Computed values

[hybrid DFT (HSE06)] AgIn2AsS2 (space group I-4m2), at 1 GPa: lowest Γ-point phonon frequency excluding acoustic modes (imaginary reported as negative) = 40.94 cm⁻¹
[DFT-PBEsol] NbWRu₆Si₄ (niobium tungsten ruthenium silicide) (space group I4/mmm), at 4 GPa: lowest Γ-point phonon frequency excluding acoustic modes (imaginary reported as negative) = 74.90 cm⁻¹
[SevenNet-l3i5 (machine-learned potential)] ordered GaP₀.₂₅As₀.₂₅Sb₀.₅ (space group R3m), at 4.5 GPa: lowest Γ-point phonon frequency excluding acoustic modes (imaginary reported as negative) = 38.01 cm⁻¹
[PET-OMat-S+D3(BJ) (machine-learned potential)] ordered AlI₀.₅Br₀.₅ (space group C2/m), on the lattice of Ga2IBr: lowest Γ-point phonon frequency excluding acoustic modes (imaginary reported as negative) = 12.36 cm⁻¹
[hybrid DFT (HSE06)] HfRu₂As₂ (hafnium ruthenium arsenide) (space group I4/mmm), on the lattice of HfRu2P2: lowest Γ-point phonon frequency excluding acoustic modes (imaginary reported as negative) = 96.07 cm⁻¹
[DFT-PBEsol] BN (space group R3m): lowest Γ-point phonon frequency excluding acoustic modes (imaginary reported as negative) = 286.5 cm⁻¹, mean clamped-ion dielectric constant = 4.654, polarization-averaged long-wavelength refractive index = 2.157, optical anisotropy Δn (n_e − n_o) = 0.019; vs measured: BN (cubic): electronic permittivity 4.5 (polycrystal, 298 K, hot-pressed compact of crystallites, infrared reflectivity oscillator analysis); BN (hexagonal layered (hBN), P63/mmc): size of the birefringence 0.9 (single crystal, at 250 nm, optically negative, imaging spectroscopic ellipsometry); BN (zincblende, F-43m): refractive index 2.117 (visible range)
[DFT-PBEsol] AlSiCN (space group P3m1), +1.5% biaxial strain in the (11-20) plane: lowest Γ-point phonon frequency excluding acoustic modes (imaginary reported as negative) = 239.5 cm⁻¹, κ_l,avg (300 K) = 240.6 W m-1 K-1, lattice thermal conductivity κ_⊥ (normal to c) at room temperature = 270.5 W m-1 K-1, c-axis lattice thermal conductivity at room temperature = 180.9 W m-1 K-1, directionally averaged lattice thermal conductivity at room temperature without isotope scattering = 247.3 W m-1 K-1
[PET-MAD-S 1.6 (machine-learned potential)] PbSn4S5 (space group C2/m): lowest Γ-point phonon frequency excluding acoustic modes (imaginary reported as negative) = -57.22 cm⁻¹
[DFT (r2SCAN)] ordered Rb₀.₆Li₀.₄I (space group Immm): lowest Γ-point phonon frequency excluding acoustic modes (imaginary reported as negative) = -68.89 cm⁻¹, mean clamped-ion dielectric constant = 3.088, polarization-averaged long-wavelength refractive index = 1.757
[PET-OMat-S+D3(BJ) (machine-learned potential)] Hf₂ZrSnSe₈ (hafnium zirconium tin selenide) (space group P3m1), +3.6% shear strain between [11-20] and [0001]: lowest Γ-point phonon frequency excluding acoustic modes (imaginary reported as negative) = 14.46 cm⁻¹
[PET-MAD-S 1.6 (machine-learned potential)] intermetallic V₂Cu (space group Fmmm), on the lattice of V2Pd (remark: doubtful: it relaxed to a cell whose proportions differ from the given one's by over 8%): lowest Γ-point phonon frequency excluding acoustic modes (imaginary reported as negative) = 78.85 cm⁻¹
[PET-MAD-S 1.6 (machine-learned potential)] LiTiRhGe (lithium titanium rhodium germanide) (space group F4̄3m): lowest Γ-point phonon frequency excluding acoustic modes (imaginary reported as negative) = 185.2 cm⁻¹